Computed values

Formula	Space group	Method	Average volume per atom [Å³ per atom]	measured
Ni3Al5 intermetallic	C2/c	r²SCAN	12.9	-
ZnSiF6	R-3	r²SCAN	11.0	-
AcH2F6	C2/m	r²SCAN	12.6	-
Ca2Rh5AlSi2 (calcium rhodium aluminum silicide)	P4/mbm	r²SCAN	15.7	-
C16H17ClO	P-1	r2SCAN+rVV10	8.7	-
Y3RhSi3 (yttrium rhodium silicide)	C2/m	r²SCAN	20.2	-
Au2BiP2	C2/m	r²SCAN	22.3	-
Mn9Al2Si8O24(OH)8	P-1	r2SCAN+U	10.4	volume 10.39 Å³/atom (diffraction)
BaC8 (barium carbide)	Fddd	r²SCAN	12.3	-
Zr2InSb2 (zirconium indium antimonide)	P4/mbm	r²SCAN	24.0	-
LiPd2AgH2 (lithium palladium silver hydride)	Cmmm	r²SCAN	11.0	-
CrSnRuO6 (chromium tin ruthenium oxide)	P42nm	r2SCAN+U	10.9	-